DFT results

With r2SCAN+D4, we obtain for Au2TiTe6 in P-31m a net magnetic moment of 0.00 μB per atom.

With derived from HSE06, and from the study of self-trapping (r2SCAN, with the carrier's self-interaction removed), with any spin-orbit correction, we obtain for Rb$_{13}$K$_{4}$CuC$_{18}$O$_{18}$N$_{18}$ in P1, No. 1 a computed band gap, with any spin-orbit shift, less the depth of the self-trapped hole's level of 1.94 eV.

Calculations on ordered Hg$_{0.5}$Cd$_{0.5}$Pd$_{2}$Te$_{6}$ in P-1, No. 2 with r2SCAN+rVV10 yield a density of 8.09 g/cm³, an energy above competing phases of 47 meV/atom, a cohesive energy of 3.03 eV/atom and a states at Fermi level of 0.39 per eV per atom.

Calculations on a neutral Ir vacancy in Ir$_{19}$Al$_{16}$Si$_{26}$ in C2, No. 5 (Ir-rich) with r2SCAN yield a formation energy of 0.33 eV.

With r2SCAN, we obtain for KRh$_{2}$O$_{4}$ in Pmmn, No. 59 a shear modulus of 37 GPa and a Young's modulus of 96 GPa.

With r2SCAN+rVV10, we obtain for HfMoCo$_{2}$Si$_{2}$ in P2$_{1}$/m, No. 11 (remark: the magnetic order is undecided) a largest atomic moment of 0.35 μB, a magnetisation of 0.00 T, a size of the spin polarisation at Fermi level of 0.00 % and a lead of parallel spins over the best other order of -1 meV per magnetic atom.

Calculations on NdTbGaAlO$_{6}$ in P2$_{1}$, No. 4 with HSE06 yield a static dielectric constant of 18.4.

Calculations on the (001) face of Ag$_{4}$Ru$_{4}$O$_{13}$ in P2/c, No. 13 with r2SCAN (remark: perhaps lowered by a distortion) yield a surface energy of 0.90 J/m².

Calculations on the (110) face of AlWO$_{4}$ in P2$_{1}$/c, No. 14 with r2SCAN+U yield an ionization potential of 5.79 eV.

In experiments on SiO2 (P3221), the bulk modulus is 37.8 GPa (295 K, Voigt-Reuss-Hill average of measured elastic constants). With PBEsol, we obtain for α-quartz silica a bulk modulus of 32 GPa.

With r2SCAN, we obtain for Ca$_{11}$MoC$_{24}$ in Pm, No. 6 a formation energy of -0.08 eV per atom.

Calculations on ZnGaAlGeP$_{4}$ in I-4, No. 82 with r2SCAN+rVV10 yield a density of 3.73 g/cm³, an energy above competing phases of 11 meV/atom and a cohesive energy of 3.78 eV/atom.

Calculations on Hg2CdZnS4 in P2221 with r2SCAN yield a bulk modulus of 62 GPa.

Calculations on Zr$_{5}$Cd$_{4}$PbB$_{8}$ in R3m, No. 160 with r2SCAN yield a computed band gap of 0.00 eV.

Calculations on the (101) face of Rh$_{2}$HfGa in I4/mmm, No. 139 with r2SCAN yield a work function of 4.58 eV.

With r2SCAN, we obtain for the (0001) face of Al$_{4}$GeSe$_{2}$ in R-3m, No. 166 a surface energy of 0.03 J/m².

When Cu2OCl2 (Fddd) is measured, the volume is 17.32 Å³/atom (293 K, diffraction). With r2SCAN, we obtain for melanothallite (Cu$_{2}$OCl$_{2}$) a volume of 17.6 Å³ per atom.

With r2SCAN+rVV10, we obtain for the (11-24) face of W$_{5}$N$_{6}$ in P6$_{3}$/mcm, No. 193 a surface energy of 3.15 J/m².

Calculations on Ca$_{5}$Cd$_{3}$O$_{8}$ in R-3m, No. 166 with r2SCAN+rVV10 yield a density of 5.20 g/cm³, an energy above competing phases of 2 meV/atom and a cohesive energy of 4.92 eV/atom.

Calculations on the (001) face of TiSi$_{39}$C$_{40}$ in Cm, No. 8 with r2SCAN (remark: may be polar) yield a surface energy of 3.78 J/m².

Calculations on the (101) surface of SiB2S in I-42d with r2SCAN yield a surface energy of 1.34 J/m².

With r2SCAN, we obtain for chromium (Cr) in Im-3m, No. 229 (no spin) a formation energy of 0.26 eV per atom.

With BEEF-vdW, on RPBE's structures, we obtain for the (210) surface of Pt2B in Pa-3 (slab: large) an adsorption energy of H by BEEF-vdW of -0.21 eV, an adsorption energy of S by BEEF-vdW of -1.43 eV and an adsorption energy of H less that of S by BEEF-vdW of 1.22 eV.

With r2SCAN, we obtain for silver bifluoride (AgHF$_{2}$) in Pa-3, No. 205 a computed band gap of 1.79 eV.